Simulation summary

| crystal | symmetry | case | theory | remark | result | measured |
|---|---|---|---|---|---|---|
| CoCu | Pm-3m | - | MEAM (force field) | without LO-TO splitting | top optical phonon 244 cm⁻¹ | - |
| ordered In0.375Ga0.625Sb | Pm | - | r2SCAN+D4 | - | theoretical band gap 0.00 eV | - |
| In3GaS4 | P3m1 | - | PBEsol+D3 | doubtful: it includes the strain energy of another functional's geometry | energy of formation -0.62 eV per atom | - |
| TiMo3N4 | P-6m2 | +3% biaxial strain in (11-20), no Poisson relaxation | DFT-r2SCAN | - | mean distance to the nearest neighbour 2.169 Å; shortest distance from N to its first shell of neighbours 2.143 Å; longest distance from N to its first shell of neighbours 2.330 Å | - |
| SnSi7Ge8 | Cm | - | DFT-PBE | - | theoretical band gap 0.39 eV | - |
| Na2PtH6 | Fm-3m | +1% biaxial strain in the (001) plane | GW (G0W0 from PBE) | - | theoretical band gap 5.76 eV | - |
| TiCr2Ga6 | C222 | - | DFT-PBE | - | density 6.598 g/cm³; mean distance to the nearest neighbour 2.638 Å; lattice constant a 4.960 Å; lattice constant b 8.577 Å; lattice constant c 6.746 Å; mean distance from the Ga site to its first shell of neighbours 2.904 Å | - |
| zinc blende FeN | F-43m | biaxially strained by +1.5% in the (001) plane | AM05 | - | density of states within about 0.2 eV of the Fermi level 0.696 states/eV per atom; mean Fermi velocity 3.474 10⁵ m/s | - |
| Ba3N | P63/mcm | - | MACE-MPA-0 (machine-learned potential) | - | energy of formation -0.33 eV per atom | - |
| ordered InAs0.5Sb0.5 | P3m1 | - | DFT-PBEsol | - | energy of formation -0.10 eV per atom | - |
| HfTa2NbC4 | Cmmm | +1.5% [100] uniaxial strain | PET-OMat-S (machine-learned potential) | - | volume 11.6 Å³ per atom | - |
| W5GeSi2 | Ima2 | - | DFT-PBEsol | - | longest distance from W to its first shell of neighbours 3.250 Å | - |
| marcasite-type RuSb2 | Pnnm | biaxially strained by +0.75% in the (100) plane | PET-OMat-S (machine-learned potential) | - | volume 22.0 Å³ per atom | unstrained RuSb2 (Pnnm): volume 21.05 Å³/atom (diffraction) |
| FeBr2 | - | two-dimensional (2D) nanosheet, under an in-plane biaxial strain of +3% | RPBE | without LO-TO splitting | top optical phonon 197 cm⁻¹ | - |
| ZnSiO3 ilmenite | - | - | DFT-PBE | - | volume 9.4 Å³ per atom | ZnSiO3 (C2/c): volume 11.05 Å³/atom (diffraction) |
| In3GaO6 | R3 | - | DFT-PBEsol | - | mean electron mass 0.16 electron masses | - |
| Hf2VN3 | P-3m1 | - | DFT-r2SCAN | - | energy of formation -1.68 eV per atom | - |
| MgCd2HgTe4 | Pm | - | DFT (LDA) | - | energy of formation -0.42 eV per atom | - |
| CuTaS3 | Amm2 | - | PET-OMAD-S (machine-learned potential) | - | volume 17.0 Å³ per atom | CuTaS3 (Pnma): volume 19.80 Å³/atom (diffraction) |
| PbTe | P63/mmc | - | DFT-PBE | without LO-TO splitting | top optical phonon 103 cm⁻¹ | PbTe (rocksalt, Fm-3m): highest zone-centre phonon 31.46 cm⁻¹ (296 K, inelastic neutron scattering) |
| D023 HfAl3 | - | biaxially strained by +1% in the (110) plane | TPSS | - | density of states within about 0.2 eV of the Fermi level 0.281 states/eV per atom | - |
| 2H-WS2 | - | - | rev-vdW-DF2 | - | theoretical band gap 0.97 eV | band gap 1.35 eV (indirect, bulk) |
| Sr2AlNbO6 | P4/mmm | - | SevenNet-l3i5 (machine-learned potential) | - | lowest optical phonon at the zone centre (negative if imaginary) -38.03 cm⁻¹ | - |
| ordered In0.5Ga0.5N | Pna21 | - | PET-OMAD-S (machine-learned potential) | - | volume 13.3 Å³ per atom | - |
| InGaAl2O6 | R3 | - | SevenNet-0 (machine-learned potential) | - | energy of formation -2.35 eV per atom | - |
| stannite Cu2ZnSnSe4 | - | - | PET-OMat-S+D3(BJ) (machine-learned potential) | - | volume 22.9 Å³ per atom | volume 22.93 Å³/atom (diffraction) |
| Ti2NbMoO8 | Pm | - | DFT-PBEsol | - | spin polarisation near the Fermi level 11.04 % | - |
| CrI2 | P21 | -2% uniaxial strain along [100] | PBE+D3(BJ) | - | largest spin moment on one atom 3.378 μB; energy relative to the unstrained cell 2.466 meV/atom; uniaxial stress, positive in tension -1.198 GPa | unstrained CrI2 (Cmc21): ordered moment 2.95 μB (for Cr, 8 K, time-of-flight neutron powder diffraction) |
| BiTlSe2 | R-3m | - | PET-OMat-S (machine-learned potential) | - | volume 30.7 Å³ per atom | - |
| Sc5PtSb3 | P63/mcm | - | DFT (LDA) | - | density of states within about 0.4 eV of the Fermi level 0.943 states/eV per atom | - |
| Cu2InAlO4 | C2/m | - | DFT-PBE | - | volume 12.3 Å³ per atom | - |
| Cd2Fe2O5 | Cc | - | PBE+U | - | largest spin moment on one atom 4.250 μB | - |